First-principles data

rhombohedral Ta2Mn3Al(11-26) surface in R-3m, No. 166 / r²SCAN / γ_surf 2.62 J/m^2
tetragonal Zr3CoZn in P4/mmm, No. 123 / r²SCAN / enthalpy of formation -0.24 eV/atom
monoclinic FePO4 (iron phosphate) in C2, No. 5 / r²SCAN+U / calculated E_gap 3.04 eV
NiB3 in C2/m / r²SCAN / enthalpy of formation 0.25 eV/atom
monoclinic Ga3Se4 in P2/c, No. 13 / r²SCAN+rVV10 / density ρ 4.91 g/cm3 / energy relative to competing phases 29 meV atom⁻¹ / cohesive energy Ec 3.50 eV/atom
triclinic Cu3Si3B2 in P-1, No. 2 / r²SCAN / enthalpy of formation 0.07 eV/atom
YbMg11Ni4O16 in I4/mmm / r²SCAN / volume per atom 9.6 Å³/atom
monoclinic FeCoRhSbAs4 in P2_1/c, No. 14 / r²SCAN+rVV10 / volume per atom 17.7 Å³/atom
PtIn2 in Fm-3m / r²SCAN / magnetic moment per atom 0.00 μB/atom
orthorhombic Al2BiSb in Pna2_1, No. 33 / r²SCAN+rVV10 / magnetic moment per atom 0.00 μB/atom
rhombohedral W7Si3 in R-3m, No. 166 / r²SCAN / volume per atom 14.8 Å³/atom
monoclinic PbFe4O7 in C2/c, No. 15, transition: Néel / HSE06 fit to orders / Curie-Weiss temperature from HSE06 energy mapping -1342 K
monoclinic W2SiO6 in Cm, No. 8 / r²SCAN / enthalpy of formation -2.35 eV/atom
tetragonal Mg3Co4Ge3 in P4/nmm, No. 129 / r²SCAN / volume per atom 14.8 Å³/atom
Hf2Se5 in P21/m / r²SCAN+rVV10 / enthalpy of formation -1.33 eV/atom
triclinic Ba3YWAs5 in P-1, No. 2 / r²SCAN / volume per atom 31.3 Å³/atom
antifluorite sodium selenide / SCAN / enthalpy of formation -1.25 eV/atom; vs lab value: formation enthalpy = -342 kJ/mol, or -1.18 eV/atom (298 K, thermochemical tables)
orthorhombic YAl4N5 in Pca2_1, No. 29 / r²SCAN / density ρ 3.87 g/cm3 / energy relative to competing phases 39 meV atom⁻¹ / cohesive energy Ec 5.90 eV/atom
monoclinic GaNbSbO5 in P2_1/c, No. 14 / r²SCAN+rVV10 / magnetic moment per atom 0.00 μB/atom
rhombohedral BaTi(BO3)2 (barium titanium borate) in R-3, No. 148 / HSE06 / calculated smallest direct band-gap energy Eg,dir 4.21 eV
ScTi4Mn2 in I4/mmm, double counting: fixed, bands: r2scan, kelvin: 600 / r²SCAN+DMFT at 600 K with a fixed double counting, paramagnetic / band gap of the paramagnetic state from DMFT 0.0 eV / DFT+DMFT mass enhancement factor 1.28 / DMFT Sommerfeld coefficient Cel/T per formula unit 27.4 mJ/(mol K²) / maximum persistent local magnetic moment along one axis in the paramagnetic state (DMFT) 0.36 Bohr magnetons / largest unscreened (instantaneous) local moment along one axis within DMFT 1.86 Bohr magnetons
monoclinic Ta2PtSn3 in P2/c, No. 13 / r²SCAN / enthalpy of formation -0.20 eV/atom
orthorhombic AuAl in Pnma, No. 62 / r²SCAN / top of the filled d band -4.42 eV
LaTiN2 in P4/nmm / PBEsol / calculated E_gap 0.00 eV